## KNa2GaO3 in Pnma
DFT (r2SCAN) results
total (electronic + ionic) dielectric constant: 13.2

## TeCl3F3 in R3m
the learned potential PET-MAD, at its own relaxed structure and not DFT's results
relaxed volume (MLIP only): 25.22 Å3/atom
formation energy of the structure optimised solely with a machine-learnt potential: -1.313 eV per atom
ML-predicted energy above hull at the ML-relaxed geometry: 33 meV per atom

## Ca2AcPd in Pnma, no. 62
DFT (r2SCAN) results
volumetric mass density: 5.09 g cm⁻³
atomisation energy per atom: 3.36 eV per atom

## Mg3Au2Bi in P4/mmm, no. 123
DFT (r2SCAN) results
calculated VBM–CBM gap: 0.00 eV

## Y2MgSbPo2 in P-3m1
DFT (PBEsol) results
bulk resistivity at room temperature: 33.8 micro-ohm cm

## Ca2BCF3 in Cmce, no. 64
r²SCAN+rVV10 results
V/N: 12.2 Å3/atom

## BaAuBr in P-3m1, no. 164
hybrid DFT (HSE06) results
calculated min. direct gap: 1.06 eV

## Bi(BF4)F2 in P1
r²SCAN+rVV10 results
magnetization M: 0.00 μB/atom

## SrVO2(PO4) in P21/c, no. 14
r²SCAN, at 300 K with vibrations results
equilibrium volume at 300 K (r2SCAN + phonons): 12.84 Å3/atom
lab value: volume = 12.65 Å³/atom (diffraction)

## AcAl2H in P3m1, no. 156, temperature: 300, bands: hse06, carriers: holes, doping: 19
r²SCAN's bands fitted to HSE06's (with spin-orbit coupling) results
band gap used in the calculation (HSE06 with spin-orbit coupling): 0.29 eV

## PbHSeBr in C2/m, no. 12
hybrid DFT (HSE06) results
calculated VBM–CBM gap: 2.34 eV

## KI5O13 in P1, no. 1
r²SCAN+rVV10 results
pressure dependence of the mean index of refraction d⟨n⟩/dP: 49.14 10⁻³ per GPa
maximum stress-optic constant C: 35.05 per TPa
maximum acousto-optic figure of merit M2 for longitudinal waves: 96.2 10⁻¹⁵ s³/kg
maximum n⁷p²/(ρv) for Brillouin scattering: 1291 10⁻⁹ m² s/kg

## ZrSiSe (zirconium silicon selenide) in P4/nmm, no. 129
DFT (r2SCAN) results
magnetization M: 0.00 μB/atom

## ZrNb in Pm-3m
DFT (r2SCAN) results
magnetization M: 0.00 μB/atom

## MgMoO4 (magnesium molybdate) in P-421m, no. 113
BEEF-vdW results
volumetric mass density: 4.47 g cm⁻³

## Cs2SrPbF6 in I4/m, no. 87
hybrid DFT (HSE06) results
calculated VBM–CBM gap: 6.23 eV

## Y2RhIr in Fm-3m, no. 225
DFT (PBEsol) results
formation energy from the elements: -0.80 eV per atom

## LiMg2Ga in P63/mmc, no. 194
DFT (r2SCAN) results
calculated VBM–CBM gap: 0.00 eV

## Ni3MnO6 in R3, no. 146
r²SCAN+U results
formation energy from the elements: -1.30 eV per atom

## Zr2PCl2 in P-3m1
optB86b-vdW results
volumetric mass density: 4.41 g cm⁻³
energy relative to the most stable decomposition products: 16 meV per atom
DOS at EF: 0.26 per eV per atom

## Zr2PtZn in Fm-3m, no. 225
r²SCAN, for the best-conducting or the mean polarisation results
Epl of the lowest plasmon mode (best-conducting or average polarization): 14.17 eV

## Tl2TeO3 (thallium tellurite) in Pna21, no. 33
r²SCAN+rVV10 results
shear modulus of elasticity: 11.3 GPa
Young's modulus: 29 GPa

## TlInTe in R-3m, no. 166
r²SCAN+rVV10 results
magnetization M: 0.00 μB/atom

## NaLi4InO4 in P2/c
r²SCAN+rVV10 results
volumetric mass density: 4.00 g cm⁻³
energy relative to the most stable decomposition products: 30 meV per atom
atomisation energy per atom: 4.11 eV per atom